Calculated properties

When LiAlTiO4 (P4122) is calculated with r2SCAN, the net spin moment is 0.00 μB/atom. We ran r2SCAN on TbCoN2 (P4/mmm) and found that its density is 8.80 g/cc, its energy relative to the most stable decomposition products is 132 meV per atom and its N(E$_{F}$) is 0.32 per eV per atom. When the calcium osmium phosphide CaOs$_{2}$P$_{2}$ (I4/mmm) is calculated with r2SCAN, the ω$_{max}$(Γ) without LO-TO splitting is 409 cm⁻¹, the lowest optical phonon frequency is 111 cm⁻¹ and the RMS phonon frequency is 251 cm⁻¹. Experiment gives SrPtAs (P63/mmc) a superconducting temperature of 2.4 K (by magnetisation, on a polycrystal). When the strontium platinum arsenide SrPtAs (I4$_{1}$md) is calculated with anisotropic Eliashberg theory in PBEsol, the anisotropic Eliashberg T$_{c}$ is 0.6 K. When LiTiOF$_{3}$ (P1) is calculated with r2SCAN+D4, the volume per atom is 10.8 Å³/atom. We ran r2SCAN+D4 on the copper titanium sulfide Cu$_{4}$TiS$_{4}$ (I-42m) and found that its E$_{f}$ is -0.73 eV/atom. We ran r2SCAN, of the electrons alone, at long wavelengths on NbO$_{2}$(CNO) (C2) and found that its optical anisotropy Δn is 0.344 and its optical index n is 2.038. We ran r2SCAN on V-phase Sc$_{2}$AlSi$_{2}$ and found that its photon-energy span of the hyperbolic band is 0.00 eV, its C*$_{ab}$ is 3, its L* colour parameter is 78, its redness (a*) is -1, its b* (yellowness/blueness) is -3 and its smallest principal plasma frequency ħω_p is 3.32 eV.